DFT results

Hf2Ti2VN5 in I4/mmm | PET-OMat-S (machine-learned potential) | volume 10.5 A^3/atom
HfW3O8 in P2/m | PBEsol | theoretical density 10.39 g/cm3 | nearest-neighbor distance averaged over all atoms 1.984 Å | lattice parameter a 4.940 Å | unit cell dimension b 2.823 Å | lattice parameter c 9.837 Å | angle between the a and c axes of the conventional cell 90.89 deg
AuO2F6 in P-1, at 4.5 GPa | r²SCAN+D3(BJ) | volume 11.1 A^3/atom; vs experiment: AuO2F6 (P-1) at ambient pressure: volume = 13.27 Å³/atom (diffraction)
SnGeSi2O8 in Cmmm | PET-MAD-S 1.6+D3(BJ) (machine-learned potential) | volume 9.1 A^3/atom
hafnium titanate (HfTiO4) in P2_1/m | PBE | CBM effective mass 1.47 mₑ
Li4NiPdAs4 in C2/m, -1% biaxial strain in the (001) plane | PBE | D(E) averaged from about 0.2 eV below to about 0.2 eV above EF 0.192 states/eV per atom
ReTe2 in Pa-3 | PBE | volume 23.6 A^3/atom
pre-perovskite PbTiO3 in I4/m, -1.5% biaxial strain in the (110) plane | PBE | volume 15.0 A^3/atom; vs experiment: unstrained PbTiO3 (I4/m): volume = 14.65 Å³/atom (293 K, diffraction)
SrRu2Mn2O9 in Cmcm | PBE+U | total magnetic moment per atom 0.36 μ_B/atom
Cs3As5O9 in P31m | LDA | hole effective mass mh* harmonically averaged over directions 1.723 mₑ
LiCuIBr in P3m1 | optB88-vdW | calculated bandgap 1.42 eV
MgZn3O4 in P3m1, under uniaxial strain of +4.5% in the [0001] direction | PBEsol0 | calculated bandgap 3.40 eV; vs experiment: Mg0.25Zn0.75O (alloy, wurtzite, P63mc): band gap = 3.8 eV (film, 300 K, optical absorption)